Calculated properties

Task: estimate the DFT-HSE06 result for palladium tetrafluoride (PdF4) (P41212).
Answer: theoretical Eg 3.03 eV

Task: estimate the DFT-PBE result for tantalum tetrachloride (TaCl4) (Immm).
Answer: volume per atom 31.6 Å^3/atom
In experiments on TaCl4 (C2/m), the volume is 24.57 Å³/atom (diffraction).

Q: What does r2SCAN+rVV10 give for AsMg3Sb (P63mc)?
A: The ΔEf is -0.62 eV atom⁻¹.

Task: estimate the DFT-r2SCAN result for Ag2Cl4Zn (P21/m).
Answer: density 4.53 g cm⁻³, decomposition energy (negative if stable) 46 meV per atom and atomization energy per atom 2.67 eV atom⁻¹

Task: estimate the DFT-r2SCAN result for CoNSc (P4/nmm).
Answer: maximum on-site magnetic moment 2.11 μ_B, Js 0.00 T, spin polarization ratio at the Fermi energy (absolute value) 0.0 % and ferromagnetic stabilization energy relative to the lowest competing magnetic order -6.4 meV per magnetic atom

Task: estimate the DFT-HSE06 result for AcS2SeY (Pnma).
Answer: theoretical Eg 1.64 eV

Q: What does constrained RPA (on PBEsol's bands without spin) give for LiVO2 (C2/m)?
A: The partially screened Coulomb interaction U of the frontier d bands (cRPA) is 4.1 eV, the constrained-RPA Hund's rule coupling in the frontier d manifold is 0.45 eV, the correlation strength U/W of the frontier d bands from constrained RPA is 1.83 and the energy cost of moving an electron between two ions divided by the hopping broadening of its orbitals is 1.27.

Q: What does r2SCAN+U give for CrFeO5Sr2 (Ima2)?
A: The density is 5.02 g cm⁻³.

Task: estimate the r2SCANh result for AlLu3O6 (R-3).
Answer: volume per atom 12.3 Å^3/atom

Task: estimate the DFT-PBE result for CsNbBr3 (P63/mmc).
Answer: theoretical lowest direct bandgap 0.79 eV

Task: estimate the DFT-r2SCAN result for In3Zr (I4/mmm).
Answer: shear modulus 54 GPa and Young's modulus 134 GPa

Q: What does DFT-PBE give for BaNdO6V2 (P4/mmm)?
A: The volume per atom is 12.0 Å^3/atom.

Q: What does DD-r2SCANH with spin-orbit coupling give for Cl7Cs3Sr2 (I4/mmm)?
A: The theoretical Eg is 8.42 eV.

Q: What does DFT-PBE give for scandium dihydride (ScH2) (Cmce)?
A: The ΔEf is -0.51 eV atom⁻¹.
In the lab, ScH2 (Fm-3m) shows a formation enthalpy of -200 kJ/mol.

Q: What does optB86b-vdW give for Pt2Te3 (R-3m)?
A: The volume per atom is 24.1 Å^3/atom.
Measurements on Pt2Te3 (R-3m) find a volume of 23.54 Å³/atom (diffraction).

Task: estimate the RPBE result for ordered K0.5Na0.5Si4 (P2/m) (compare: elements).
Answer: GGA-RPBE atomic volume 25.30 Å^3/atom and energy of formation E_f at the RPBE level 0.040 eV atom⁻¹

Task: estimate the DFT-r2SCAN result for Ge2Ru2Sn (P-4c2).
Answer: ΔEf -0.25 eV atom⁻¹

Q: What does DFT-r2SCAN give for H3KV (P63/mmc)?
A: The maximum on-site magnetic moment is 1.66 μ_B, the Js is 0.00 T and the ferromagnetic stabilization energy relative to the lowest competing magnetic order is -342 meV per magnetic atom.

Q: What does DFT-r2SCAN give for ReSiTa (Ima2)?
A: The ΔEf is -0.55 eV atom⁻¹.

Task: estimate the DFT-r2SCAN result for NiPd (R-3m).
Answer: volume per atom 13.1 Å^3/atom

Q: What does DFT-r2SCAN give for F4MnNa (P21/c)?
A: The ΔEf is -2.96 eV atom⁻¹.

Q: What does DFT-PBE give for BI3Li4O2 (C2)?
A: The density is 2.98 g cm⁻³ and the atomization energy per atom is 3.94 eV atom⁻¹.

Q: What does DFT-r2SCAN give for F6K3Lu (Fm-3m)?
A: The net magnetization is 0.00 Bohr magnetons per atom.

Q: What does DFT-PBE give for TaB2 (R-3m)?
A: The ΔEf is -0.67 eV atom⁻¹.
In the lab, TaB2 (P6/mmm) shows a formation enthalpy of -188.7 kJ/mol (298 K, fluorine bomb calorimetry).

Task: estimate the DFT-PBE result for B2SbTi2 (P-6m2).
Answer: B0 158 GPa

Task: estimate the r2SCAN+rVV10 result for 1T-Gd2CCl2 (P-3m1).
Answer: volume per atom 22.4 Å^3/atom
When Gd2CCl2 (P-3m1) is measured, the volume is 23.20 Å³/atom (diffraction).

Task: estimate the r2SCAN+rVV10 result for CrTcCl6 (R-3).
Answer: ΔEf -1.21 eV atom⁻¹

Task: estimate the r2SCAN+U result for Fe2VSb3O12 (I41md).
Answer: maximum on-site magnetic moment 4.00 μ_B, Js 0.00 T and ferromagnetic stabilization energy relative to the lowest competing magnetic order -65 meV per magnetic atom

Task: estimate the r2SCAN+U result for MnO3Pd (R-3).
Answer: maximum on-site magnetic moment 2.54 μ_B and Js 0.22 T

Task: estimate the DFT-PBEsol result for BaF6Li2Pb (R3).
Answer: density 6.35 g cm⁻³

Q: What does DFT-r2SCAN give for V4NiB4H (Imm2)?
A: The ΔEf is -0.69 eV atom⁻¹.

Q: What does DFT-r2SCAN give for La2CoMnO6 (P21/m)?
A: The net magnetization is 0.50 Bohr magnetons per atom.
When La2CoMnO6 (P21/c) is measured, the saturation moment per atom is 0.568 μB (powder, 5 K, vibrating-sample magnetometry at 5 T).